We ran DFT-HSE06 on CaAgTeF in P4/nmm, no. 129 and found that its calculated band gap is 2.2 eV. When RbPbO2 in P-1 is calculated with DFT-r2SCAN, the calculated band gap is 2.1 eV. When NaCd2ZnF8 in Cmmm is calculated with DFT-r2SCAN, the calculated band gap is 0.1 eV. We ran DFT-HSE06 on Li4HI5 in Cm, no. 8 and found that its calculated band gap is 4.0 eV. We ran DFT-HSE06 on C8H11NO3S2 in P-1, no. 2 and found that its calculated band gap is 3.6 eV. When magnesium germanium nitride in I-42d, no. 122 is calculated with GW (G0W0@r2SCAN), the calculated band gap is 4.4 eV. When MgGeN2 (Pna21) is measured, the band gap is 4.28 eV (film, optical transmittance). We ran DFT-HSE06 on Cs4SeF2 in Cmcm, no. 63 and found that its calculated band gap is 3.0 eV. When KNbPdTe3 in P2_1/m, no. 11 is calculated with DFT-HSE06, the calculated band gap is 0.0 eV. We ran r2SCAN+rVV10 on LiLaBi2 in P4/nmm and found that its calculated band gap is 0.0 eV. When Al2SnTe in I-42d, no. 122 is calculated with DFT-HSE06, the calculated band gap is 1.6 eV. We ran DFT-HSE06 on KLiBaZnF6 in F-43m, no. 216 and found that its calculated band gap is 8.3 eV. When C8H12O8Si in P-42_1c, no. 114 is calculated with DFT-HSE06, the calculated band gap is 6.5 eV.